DFT results

Compound & Symmetry & Method & Result & expt. \\
\hline
MoB2 & P63/mmc & HSE & atomic volume 9.0 Å3/atom & MoB2 (P6/mmm): volume = 8.27 Å³/atom (diffraction) \\
SrCaSeTe & No. 160 & SCAN & E$_{form}$ -2.08 eV per atom & - \\